Calculated properties

cubic TiOS [P213]; DFT-r2SCAN; bulk modulus 153 GPa
pavonite (AgBi3S5); r2SCAN+rVV10; bulk modulus 50 GPa
triclinic TaSb3O7 [P-1]; r2SCAN+rVV10; bulk modulus 67 GPa
cubic Ho3ScO6 [Ia-3]; DFT-r2SCAN; bulk modulus 162 GPa
orthorhombic Na2Mg3F8 [Cmcm]; r2SCAN+rVV10; bulk modulus 72 GPa
orthorhombic Sr2Ag5Al5 [Pmmm]; DFT-r2SCAN; bulk modulus 75 GPa
hexagonal Y2NiZnSi2 [P-6m2]; DFT-r2SCAN; bulk modulus 100 GPa
AuCrS2 [R-3m]; DFT-r2SCAN; bulk modulus 87 GPa
orthorhombic Ba2MnTe3 [Pnma]; r2SCAN+rVV10; bulk modulus 34 GPa
orthorhombic Cr2Mo3O12 [Pbcn]; r2SCAN+U; bulk modulus 42 GPa [experiment: Cr2Mo3O12 (monoclinic P2_1/a (alpha), P21/c): bulk modulus = 28.7 GPa (high-pressure synchrotron powder XRD)]
orthorhombic Pd3Ge2 [Cmcm]; DFT-r2SCAN; bulk modulus 151 GPa
triclinic MgMnF5 [P-1]; r2SCAN+U; bulk modulus 61 GPa
monoclinic NaGaW2O8 [C2/c]; r2SCAN+U; bulk modulus 129 GPa
orthorhombic CuPtSbS3 [P212121]; DFT-r2SCAN; bulk modulus 63 GPa
cubic HgCd3Se4 [P-43m]; r2SCAN+rVV10; bulk modulus 54 GPa
orthorhombic La3Mg7Tl4 [Immm]; DFT-r2SCAN; bulk modulus 46 GPa
Y2TiAl3 [R-3m]; DFT-r2SCAN; bulk modulus 82 GPa
monoclinic Ga2Te5 [C2/m]; r2SCAN+rVV10; bulk modulus 21 GPa
tetragonal RbLiSe [P4/nmm]; r2SCAN+rVV10; bulk modulus 26 GPa
tetragonal Sn5SbTe4 [I4/mmm]; r2SCAN+rVV10; bulk modulus 48 GPa
Ca2MnGaO5 [Pnma]; DFT-r2SCAN; bulk modulus 140 GPa
tetragonal Sc2ZrOs2Cd [P4/mmm]; DFT-r2SCAN; bulk modulus 121 GPa
orthorhombic CsGdSiS4 [P212121]; DFT-r2SCAN; bulk modulus 24 GPa
tetragonal Ta5Ga3 [I4/mcm]; DFT-r2SCAN; bulk modulus 199 GPa
La7Rh3 [P63mc]; DFT-PBEsol; bulk modulus 51 GPa
ullmannite-type IrSbSe; r2SCAN+rVV10; bulk modulus 148 GPa
hexagonal Ti3PbC2 [P63/mmc]; DFT-r2SCAN; bulk modulus 157 GPa
kesterite-type CuZn2InS4; DFT-r2SCAN; bulk modulus 76 GPa
monoclinic NiV2O6 [C2/m]; r2SCAN+U; bulk modulus 65 GPa
orthorhombic Sr2Pt8P [Amm2]; DFT-r2SCAN; bulk modulus 157 GPa
tetragonal SrV4O9 [P4/n]; DFT-r2SCAN; bulk modulus 55 GPa
tetragonal BaLaBi [I4/mmm]; DFT-PBEsol; bulk modulus 33 GPa